Simulation summary

Crystal & Space group & Case & measured & Theory & Remark & Result \\
\hline
Sc$_{3}$AlO$_{6}$ & No. 8 & using the Ga$_{3}$AlO$_{6}$ cell parameters & - & revPBE & - & calculated minimum direct band gap 2.357 eV \\
cubic cobalt(II,III) oxide & - & -0.75% equibiaxial strain in (111) & unstrained Co3O4 (Fd-3m): volume = 9.43 Å³/atom (301 K, diffraction) & PBEsol & not the ground state & atomic volume 9.0 Å³/atom \\
In$_{3}$Ga$_{2}$AlAs$_{6}$ & No. 21 & - & - & HSE06+D3(BJ)-ATM & - & calculated band gap E$_{g}$ 0.96 eV \\
Fe$_{3}$Pt$_{3}$PdNi$_{5}$ & No. 6 & - & - & PBE & - & total magnetic moment per atom 1.18 μ_B/atom \\
WMoN$_{2}$ & No. 194 & -1.5% equibiaxial strain in (0001) & - & PET-OMat-S (machine-learned potential) & - & lowest optical phonon frequency at Γ (imaginary shown as negative) 77.84 cm-1 \\
hexagonal La2O3 & P-3m1 & - & La2O3 (C-form, Ia-3): optical gap = 5.6 eV (film, onset of strong absorption, UV absorption edge) & GW (G0W0@PBE) & - & calculated minimum direct band gap 5.275 eV \\
PbCdS$_{2}$ & No. 156 & - & - & HSE06@PBE & - & calculated minimum direct band gap 2.506 eV \\
GeSi2N4 & R3m & -1.2% uniaxial strain along [1-100] & - & PBE & doubtful & hole effective mass m$_{h}$* harmonically averaged over directions 0.843 m_e \\
TaAlN$_{2}$ & No. 164 & - & - & PBE & - & ΔH$_{f}$ -0.95 eV/atom \\
W$_{3}$Mo & No. 10 & [001]–[010] shear strain: +1.5% & - & PBE & doubtful: the differences between the cells may be largely numerical noise or rounding & density of states within about 0.2 eV of the Fermi energy 0.471 states/eV per atom; mean Fermi speed 7.536 10⁵ m/s \\
WTaCSi & No. 160 & - & - & revTPSS & - & density of states within about 0.2 eV of the Fermi energy 0.713 states/eV per atom; mean Fermi speed 4.195 10⁵ m/s \\
HZO & - & 2D slab, uniaxial ΔL/L$_{0}$ = +1% along the in-plane direction orthogonal to a shortest lattice vector & - & PW91 & - & calculated minimum direct band gap 4.647 eV \\
NaCl-type yttrium arsenide & - & at 1.5 GPa & YAs (Fm-3m) at ambient pressure: volume = 24.21 Å³/atom (diffraction) & PET-OMAD-S (machine-learned potential) & - & atomic volume 23.4 Å³/atom \\
TaNbCrN$_{3}$ & No. 44 & - & - & PBEsol & - & total magnetic moment per atom 0.41 μ_B/atom \\
gold & No. 166 & - & Au (Fm-3m): volume = 16.96 Å³/atom (diffraction) & EAM (force field) & - & atomic volume 17.0 Å³/atom \\
CdMnTe$_{2}$ & No. 122 & - & - & r2SCAN & not the ground state & maximum local spin moment 4.413 Bohr magnetons \\